crystal & symmetry & system & experimental value & theory & remark & result \\
\hline
Cd5S4Se & I-4 & - & - & DFT (LDA) & - & directional harmonic mean hole mass ⟨1/mh*⟩⁻¹ 0.206 m0 \\
MoVTe₄ & P-6m2 & -1.5% uniaxial strain along [1-100] & - & DFT (r2SCAN) & - & max. atomic spin moment ms 1.206 Bohr magnetons \\
CoNi₂Ga & P4/mmm & -2% uniaxial strain along [001] & - & hybrid DFT (HSE06) & - & density of states N(E) averaged over approximately EF ± 0.2 eV 0.311 states/eV per atom; spin polarization P close to the Fermi level -17.48 %; max. atomic spin moment ms 2.079 Bohr magnetons \\
1T-HfSe2 & P-3m1 & - & band gap = 1.13 eV (CdI2 type, indirect, optical absorption) & HSE06+D3(BJ) & - & theoretical E_gap 1.2 eV \\
Au₃SbSeTe₃ & R3m & - & - & hybrid DFT (HSE06) & - & V/N 27 Å³ per atom \\
KCN & Pnma & - & - & hybrid DFT (HSE06) & doubtful: two programs disagree under PBEsol & theoretical smallest direct gap 6.933 eV \\
A15 V₃Co & - & - & - & hybrid DFT (HSE06) & - & density of states N(E) averaged over approximately EF ± 0.2 eV 0.341 states/eV per atom \\
Al₂SnS & I-42d & - & - & DFT (LDA) & doubtful: it includes the strain energy of another functional's geometry & enthalpy of formation -0.3 eV/atom \\
Y₃InN & Pm-3m & +1.5% biaxial strain in the (001) plane & - & AM05 & - & V/N 22 Å³ per atom \\
Bi₂GeO₅ & Cmc2₁ & - & a = 15.667, b = 5.493, c = 5.376 Å (diffraction, on the paper's own axes) & DFT (r2SCAN) & - & a-axis lattice constant 15.72 Å; b 5.519 Å; unit-cell parameter c 5.401 Å; mass density 8.086 g/cm^3; mean distance to the closest neighbouring atom 1.956 Å; mean interatomic distance between bismuth and its 6 nearest neighbouring atoms 2.378 Å \\
In₄N₂PAs & R3m & - & - & PBEsol+D3(BJ) & - & density of states N(E) averaged over approximately EF ± 0.2 eV 0.149 states/eV per atom \\
Zr₄SeS & C2/m & - & - & DFT (LDA) & doubtful: it includes the strain energy of another functional's geometry & enthalpy of formation -1.0 eV/atom \\
BaSrZn & F-43m & - & - & rSCAN & - & V/N 43 Å³ per atom \\
NiAgBi₄ & P4/mmm & - & - & DFT (r2SCAN) & without LO-TO splitting & highest optical phonon frequency at Γ 110 cm-1 \\
PtTiCuAl3 & Pmm2 & - & - & DFT-PBEsol & - & longitudinal wave velocity of the polycrystalline aggregate 5.443 km/s; transverse sound velocity vt of the polycrystalline aggregate 2.816 km/s; Debye temperature from elastic wave velocities 367.0 K \\
BaSi₂ & P4₃32 & +2.4% biaxial strain in the (001) plane, other dimensions held & BaSi2 (orthorhombic, Pnma): highest zone-centre phonon = 486 cm⁻¹ (film, Raman microscopy) & DFT (r2SCAN) & without LO-TO splitting & highest optical phonon frequency at Γ 324 cm-1 \\
Ruddlesden-Popper Ba₂SnO₄ & - & +1.5% uniaxial strain along [100] & - & DFT (r2SCAN) & - & lowest Γ-point phonon frequency excluding acoustic modes (imaginary reported as negative) 88.71 cm-1; orientation-averaged phonon thermal conductivity at 300 K 5.419 W m-1 K-1; κL perpendicular to c at 300 K 5.934 W m-1 K-1; lattice thermal conductivity parallel to c (300 K) 4.388 W m-1 K-1; average κL at 300 K (isotopically pure) 5.444 W m-1 K-1 \\
Cs₂KRbAu₄Se₄ & Imm2 & -2% uniaxial strain along [100] & - & DFT (r2SCAN) & - & V/N 34 Å³ per atom \\
BaMgSe₂ & R3m & - & - & MS2 & - & directional harmonic mean hole mass ⟨1/mh*⟩⁻¹ 0.394 m0 \\
infinite-layer LaNiO₂ & - & -2.4% biaxial strain in the (001) plane & - & LDA+U & doubtful & lowest Γ-point phonon frequency excluding acoustic modes (imaginary reported as negative) 67.75 cm-1 \\
GaPd₂Cu & Fm-3m & - & - & DFT (r2SCAN) & - & lowest Γ-point phonon frequency excluding acoustic modes (imaginary reported as negative) 140.9 cm-1 \\
Ta₃Ag₂ & Fmmm & - & - & DFT (r2SCAN) & - & density of states N(E) averaged over approximately EF ± 0.4 eV 0.566 states/eV per atom; maximum phonon frequency at Γ (simulation cell) 185.4 cm-1 \\
Sr₃SSe₂ & P-3m1 & +0.5% uniaxial strain along [1-100] & - & HISS & - & lowest Γ-point phonon frequency excluding acoustic modes (imaginary reported as negative) 79.54 cm-1 \\
CdZn3Se3Te & Pmm2 & +1.2% uniaxial strain along [010] & - & HISS+SOC & - & V/N 26 Å³ per atom \\